Computed values

Crystal  Space group  Case  Functional  Remark  Work function φ [eV]  experiment
rhombohedral graphite (carbon)  -  2D sheet, 2 monolayers  HSE06  doubtful  4.34  C (graphene, P63/mmc): work function 4.39 eV (monolayer, threshold X-PEEM)
(001) LiCoAs surface  P4/nmm, No. 129  12.1-Å-thick slab  r²SCAN  -  2.89  -
Al2Cd  -  (100)-cut slab, ~9 Å thick ({110} of the parent cubic lattice), outermost Cd replaced by Sn  PBE  -  3.86  -
(11-20) Si3CGe2 surface  P3m1, No. 156  7.3-Å-thick slab  PBEsol  -  4.70  -
(010) C54 titanium digermanide surface  Fddd, No. 70  8.5-Å-thick slab  optB88-vdW  -  4.63  -
(010) ZrTa surface  Cmmm, No. 65  11.9-Å-thick slab  r2SCAN+D3(BJ)-ATM+SOC  -  3.95  -
(010) Pd4Ni2Si3 surface  Amm2, No. 38  10.6-Å-thick slab  PBE  -  4.58  -
ZrWC2  -  (11-20)-cut slab, thickness: approx. 9 Å, indexing: ordered cell  PBE  -  3.82  -
(001) CaBi2 surface  Cmcm, No. 63  11.3-Å-thick slab  r²SCAN  -  3.92  -
(100) Cu2CoO3 surface  Pmmn, No. 59  3.8-Å-thick slab  LDA+U  not the ground state  5.89  -
(100) CuBiOTe surface  P4/nmm, No. 129  6.1-Å-thick slab  r²SCAN  -  3.71  -
(010) Ti2CSi surface  Pmc21, No. 26  14.1-Å-thick slab  r²SCAN  -  4.31  -